Calculated properties

compound & space group & system & theory & remark & result & lab value \\
\hline
lonsdaleite Ge & - & - & GFN1-xTB (tight binding) & without LO-TO splitting & top zone-centre optical mode 230 cm^-1 & highest zone-centre phonon 299 cm⁻¹ (4-layer polytype, powder, Raman) \\
tetragonal HfTiO4 & I-4m2 & under an applied pressure of 5 GPa & DFT-PBEsol & - & frequency of the lowest Γ-point optical mode (negative values denote imaginary frequencies) -48.85 cm^-1; relative permittivity εr (electronic contribution, averaged over directions) 5.405; zero-frequency electronic refractive index (directional average) 2.325; signed birefringence (nε − nω) -0.148 & HfTiO4 (orthorhombic, Pbcn): refractive index 2.2 (film, at 550 nm, annealed, XPS Hf:Ti 0.38:0.62) \\
rhombohedral Al3GaO6 & R3 & - & PBE0@PBE & - & calculated band gap Eg 7.36 eV & Al3GaO6 (alloy, R-3c): band gap 7.88 eV (film, XPS energy-loss onset) \\
L12 Ni3Ge & - & - & DFT-PBEsol & - & C44 122.8 GPa; Voigt-Reuss-Hill Poisson ratio ν_VRH 0.304; polycrystalline P-wave velocity 6.119 km s⁻¹; transverse sound velocity vt of the polycrystalline aggregate 3.249 km s⁻¹; elastic Debye temperature θD 487.1 K & C44 103 GPa (L12) \\
trigonal SbGaP2 & P3m1 & - & MACE-MPA-0 (machine-learned potential) & - & volume per atom 26.4 A^3/atom & - \\
Sn3TiS4Se4 & P3m1 & - & PBE+D3(BJ) & - & arithmetic mean of the Voigt and Reuss shear moduli 22.32 GPa; Young's modulus (Voigt–Reuss–Hill average) 55.55 GPa; C11 118.0 GPa; C12 30.79 GPa; C13 14.22 GPa & - \\
antiperovskite Ca3PbO & Pm-3m & under an applied pressure of 3 GPa & PET-OMAD-S (machine-learned potential) & - & frequency of the lowest Γ-point optical mode (negative values denote imaginary frequencies) 115.5 cm^-1 & - \\
hexagonal NaBeAs & P63/mmc & initial structure: P63mc & PET-MAD-S 1.6 (machine-learned potential) & - & relative energy E_rel (reference: P63/mmc structure) 0.00 meV atom⁻¹ & - \\